Calculated properties

r2SCAN predicts that Mg2In [No. 189] has a volume of 22.6 A^3/atom. derived from HSE06, and from the study of self-trapping (r2SCAN+rVV10, with the carrier's self-interaction removed), with any spin-orbit correction predicts that P4S7 [No. 14] has a calculated Eg (incl. any SOC shift) − STH level depth of 2.81 eV. r2SCAN predicts that beta-PrZnPO has an incompressibility of 103 GPa. HSE06 predicts that Na3BN2 [No. 14] has a calculated Eg of 2.92 eV. OFR2 predicts that NiIrSi [No. 216] has a total magnetic moment per atom of 0.00 μB/atom. r2SCAN predicts that a neutral vacancy on the Si sublattice (V_{Si}) in NiSi3P4 [No. 121] (Si-rich) has an energy of formation of 2.28 eV. PBEsol predicts that the (10-10) surface of α-Ti3AlC2 has a work function φ of 3.98 eV. Measurements on La2O2S (P-3m1) find a formation enthalpy of -1724 kJ/mol (powder, average of compiled experimental values). r2SCAN predicts that hexagonal La2O2S [No. 164] has a ΔEf of -3.46 eV/atom. r2SCAN predicts that Zr4AlC3 [P63/mmc] has a surface energy of the most stable facet and termination in the C-rich limit of 1.99 J m-2 and a work function of the most stable termination of the lowest-energy surface in the C-rich limit of 4.54 eV. r2SCAN predicts that CuCo2S4 [No. 227] has a total magnetic moment per atom of 0.00 μB/atom. r2SCAN gives Zr16CrAs15 [No. 229] a ρ of 6.71 g/cm^3, an energy above the lowest-energy combination of other phases of 123 meV per atom, a cohesion energy of 5.45 eV/atom and a DOS at EF of 0.48 per eV per atom. r2SCAN predicts that the (10-11) surface of ZrOs2 [P63/mmc] has a work function φ of 3.79 eV. r2SCAN gives GaZr31N32 [No. 221] a modulus of elasticity in shear of 155 GPa and a tensile modulus of 388 GPa. r2SCAN predicts that Mg4Rh3Zn [I4/mmm] has a modulus of elasticity in shear of 56 GPa and a tensile modulus of 144 GPa. r2SCAN predicts that CsGaTe2 [No. 122] (nonmagnetic calculation) has an incompressibility of 20 GPa. PBEsol predicts that CaPtGe [Pnma] has an incompressibility of 102 GPa. the study of adsorption in BEEF-vdW (on RPBE's structures) gives the (102) surface of HfTiGe4 [No. 38] a standard deviation of the hydrogen adsorption energy over the BEEF-vdW ensemble of 0.12 eV. r2SCAN gives BiGa2Se4 [No. 126] a ρ of 5.62 g/cm^3, an energy above the lowest-energy combination of other phases of -35 meV per atom and a cohesion energy of 3.22 eV/atom. band alignment in G0W0 (on r2SCAN's bands) predicts that the (100) surface of MgHg2Cd2Te5 [No. 119] has an ionization energy (G0W0) of 6.06 eV and an electron affinity χ at the G_0W_0 level of 4.89 eV. r2SCAN+rVV10 gives orthorhombic LaLuO3 a CB to CB+1 separation ΔE at the CBM k-point of 0.22 eV, a smallest separation ΔE_min to the next band for near-edge hole states of 0.00 eV, a mh* along the lightest direction of 1.42 m0, a mh* along the heaviest direction of 2.65 m0, a splitting between the spin-up and spin-down valence band maxima of 0.00 eV and a VB1–VB2 splitting at the VBM of 0.02 eV. r2SCAN gives L11 PdAg a volume of 15.9 A^3/atom. r2SCAN gives Ni2SnP [No. 62] a ΔEf of -0.40 eV/atom. PBEsol gives WPd7 [No. 139] an incompressibility of 223 GPa. r2SCAN predicts that a neutral vacancy on the Ni sublattice (V_{Ni}) in C15 CaNi2 has a M_tot(with vacancy) − M_tot(pristine) of -0.30 Bohr magnetons. r2SCAN+rVV10 gives Sr3Ca2Bi3 [No. 193] a ρ of 5.71 g/cm^3, an energy above the lowest-energy combination of other phases of 14 meV per atom, a cohesion energy of 3.30 eV/atom and a DOS at EF of 0.03 per eV per atom. r2SCAN predicts that NdTiGe [P4/nmm] has a ρ of 6.46 g/cm^3, an energy above the lowest-energy combination of other phases of 8 meV per atom and a DOS at EF of 0.73 per eV per atom. r2SCAN+D4 gives BiO(NO3) [No. 54] a volume of 12.3 A^3/atom. r2SCAN+rVV10 gives Ag2MgSiSe4 [I-42m] a modulus of elasticity in shear of 14 GPa and a tensile modulus of 38 GPa. r2SCAN+rVV10 gives Pr3GeCl3 [No. 214] a volume of 28.8 A^3/atom. r2SCAN predicts that Ta4Tc [No. 87] has a ΔEf of -0.25 eV/atom. r2SCAN gives the (102) surface of Cs2FeO4 [No. 62] a specific surface energy of 0.24 J m-2. r2SCAN gives Co5Ga6 [No. 71] a modulus of elasticity in shear of 79 GPa and a tensile modulus of 201 GPa.